First-principles data

r2SCAN+rVV10 run on PbSnS2 (lead tin sulfide) [P3m1], V_{S}[0] (next to 3 Pb), 36-atom cell, chemical potentials of the pure elements finished: ΔE_f = 2.33 eV
HLE16 run on Ba2TiSnO6 (barium titanium tin oxide) [Fm-3m], Ti_{i}[0], 40-site supercell finished: largest local spin magnetic moment μ_spin = 0.891 μ_B
HSE12s run on Ag4In4Se5S3 [P1] finished: calculated band gap E_g = 1.45 eV
HSE06 run on HfPdSi (hafnium palladium silicide) [P21/m] finished: average DOS within approximately ±0.4 eV of the Fermi level = 0.203 states/eV per atom
GAM run on MgMoN2 [P63/mmc], Ca substituting for Mo, 1 in 8 (remark: doubtful: the moment doesn't fit the electron count, so bands are partly filled on this k-mesh) finished: net magnetic moment of the simulation cell (spin only) = 2.123 μ_B, largest local spin magnetic moment μ_spin = 0.454 μ_B
r2SCAN run on ordered Mg0.5Zn0.5Te [Pna21], (010) slab, film 13.3 angstroms in thickness finished: electron affinity = 3.02 eV
PBEsol+D3 run on RbHgSbSe3 [P21/c], (001) slab, film 8.4 angstroms in thickness (remark: doubtful: it includes the strain energy of another functional's geometry) finished: surface energy per unit area = 0.46 J/m2
LDA run on LaNi2In intermetallic [Pmma], Mg_{In}, substituted fraction x = 1/8 finished: average DOS within approximately ±0.4 eV of the Fermi level = 0.692 states/eV per atom
r2SCAN run on wurtzite cadmium selenide, (10-10) slab, film 14.9 angstroms in thickness finished: calculated band gap E_g = 1.44 eV [observed: bulk CdSe (P63mc): band gap = 1.74 eV (300 K)]
r2SCAN+SOC run on Ir3Cu4Al3 [P2/m], (100) surface, 11.3 Å film finished: average DOS within approximately ±0.2 eV of the Fermi level = 0.416 states/eV per atom
r2SCAN run on ruthenium monoboride [I41md], (110) slab, film 9.0 angstroms in thickness finished: ⟨d_NN⟩ = 2.002 Å, geometric slab thickness excluding atomic radii = 7.866 Å, separation of the closest pair of atoms = 1.737 Å
PBEsol run on Cs2PbCl6 [P-3], neutral Cl vacancy, 27-atom cell, from the pure elements finished: ΔE_f = 0.89 eV
HSE12s run on YZrCo2 [P4/mmm], (110) surface, 4.5 Å film (remark: doubtful) finished: average DOS within approximately ±0.2 eV of the Fermi level = 0.717 states/eV per atom
PBEsol run on Ba3SeO6 [R-3], Cs substituting for Ba (6-fold site), 1 in 9 finished: calculated largest eigenvalue gap in the neighborhood of the Fermi level = 2.616 eV, calculated E_LUMO − E_HOMO = 0.000 eV
HSE06 run on Ba4AuGa intermetallic [P4/mmm], La_{Ba} (next to 5 Ba and 4 Ga), substituted fraction x = 1/16 finished: substitutional energy = -0.12 eV
r2SCAN run on CaNi4Sb2 [P42/mnm] finished: mean atomic volume = 16.3 A^3/atom
PET-OMat-S (machine-learned potential) run on Fe5Sb3As [Imm2] finished: arithmetic mean of the Voigt and Reuss shear moduli = 46.96 GPa, Young's modulus E in the Hill approximation = 120.2 GPa, Γ-point frequency of the computational cell's topmost phonon branch = 278.5 cm⁻¹, ΔE_mix vs. Imm2 Fe5Sb4 and Imm2 Fe5As4 = 22.93 meV atom⁻¹, Poisson's ratio (Voigt–Reuss–Hill average) = 0.279, v_L (polycrystal) = 4.304 km/s
LDA run on Pb4AsI5 [C2/m], (100) slab, film 9.6 angstroms in thickness finished: electron affinity = 4.19 eV
r2SCAN run on Nb3Cr5N4 (niobium chromium nitride) [P4mm], Ti_{Cr} (site 2 of 5), substituted fraction x = 1/20 (remark: doubtful) finished: average DOS within approximately ±0.4 eV of the Fermi level = 0.326 states/eV per atom, spin polarisation near the Fermi level = -18.63 %, net magnetic moment of the simulation cell (spin only) = 6.269 μ_B, largest local spin magnetic moment μ_spin = 2.503 μ_B
PBEsol run on MgAg2GeTe4 [I-42m], (100) slab, film 9.5 angstroms in thickness finished: IP = 5.20 eV
SG4 run on Sc3Rh intermetallic [Pnma], (110) slab, film 7.8 angstroms in thickness (remark: doubtful: it includes the strain energy of another functional's geometry) finished: surface energy per unit area = 1.51 J/m2
PET-MAD-S 1.6 (machine-learned potential) run on CdHg3Sn2Si2P8 [C2] finished: mean atomic volume = 23.3 A^3/atom
PBEsol run on ordered GeS0.5Te0.5 [R3m] finished: a = 3.970 Å, unit-cell edge length c = 19.71 Å
TASK run on Zr3CoAl3Sn2 intermetallic [P31m] finished: average DOS within approximately ±0.4 eV of the Fermi level = 0.370 states/eV per atom, spin polarisation near the Fermi level = -10.26 %, largest local spin magnetic moment μ_spin = 1.155 μ_B
PBEsol run on Mg2NbIr [F-43m] finished: arithmetic mean of the Voigt and Reuss shear moduli = 66.50 GPa, Young's modulus E in the Hill approximation = 173.1 GPa, elastic tensor component C11 = 197.4 GPa, elastic tensor component C12 = 119.1 GPa, elastic tensor component C44 = 94.83 GPa
HSE12 run on silver chloride [P42/mnm] finished: calculated lowest direct band-gap energy E_dir = 3.064 eV [observed: AgCl (Fm-3m): smallest direct gap = 5.1 eV (roughly, at an unstated temperature, from the absorption edge)]
PBEsol run on Mg3Au2In intermetallic [Pmc21], Sn_{In}, substituted fraction x = 1/4 finished: substitutional energy = 0.05 eV
HSE06 run on ordered Sc0.5In0.5N [P3m1], (11-20) slab, film 7.1 angstroms in thickness finished: IP = 5.08 eV
HSE06 run on Rb2NbCl6 [Fm-3m] finished: average DOS within approximately ±0.4 eV of the Fermi level = 0.799 states/eV per atom
r2SCAN+D3(BJ) run on Sb2SnSe5 [P1], V_{Se}[0] (site 1 of 5), 32-site supercell finished: avg. 1NN radial relaxation around the defect (+ outward, − inward) = -0.007 Å, largest atomic shift in the host crystal = 0.390 Å
vdW-DF3-opt1 run on Pt2Au2Cu3 intermetallic [P-1] (remark: doubtful: it includes the strain energy of another functional's geometry) finished: heat of formation = -0.04 eV/atom
HSE06 run on Hf4NbMoC2N4 [P1] finished: mean atomic volume = 11.3 A^3/atom